Simulation summary

Q: What does rev-vdW-DF2 give for PtTiMoS6 (P3m1)?
A: The V/N is 18.5 Å³/atom.

Task: estimate the r2SCAN meta-GGA result for SrRuO3 (I4/mcm) (+2.4% (100) biaxial strain).
Answer: V/N 12.5 Å³/atom
Measurements on unstrained SrRuO3 (Pnma) find a volume of 12.08 Å³/atom (diffraction).

Task: estimate the PET-MAD-S 1.6 (machine-learned potential) result for Al5N3PAs (Imm2).
Answer: V/N 14.1 Å³/atom

Task: estimate the PET-MAD-S 1.6 (machine-learned potential) result for Sr3Bi2 (R-3c).
Answer: V/N 45.7 Å³/atom

Task: estimate the PET-OMat-S (machine-learned potential) result for double perovskite Cs2NaScCl6 (Fm-3m).
Answer: V/N 30.4 Å³/atom

Q: What does DFT (PBEsol) give for Li2Ba2PBi (P-6m2)?
A: The V/N is 28.3 Å³/atom.

Q: What does MACE-MPA-0 (machine-learned potential) give for ScAgSe2 (P3m1)?
A: The V/N is 24.4 Å³/atom.

Q: What does Tersoff (force field) give for ordered Si0.4Ge0.6 (R3m)?
A: The V/N is 21.5 Å³/atom.